Simulation summary

Compound & Symmetry & System & Theory & Remark & top zone-centre optical mode [1/cm] & lab value \\
\hline
corundum-type In2O3 & R-3c & +0.75% biaxial strain in the (11-20) plane & PBEsol & without LO-TO splitting & 582 & In2O3 (R-3c): highest zone-centre phonon 590 cm⁻¹ (the highest Raman-active mode, of Eg symmetry, at room temperature, by Raman scattering, on a powder) \\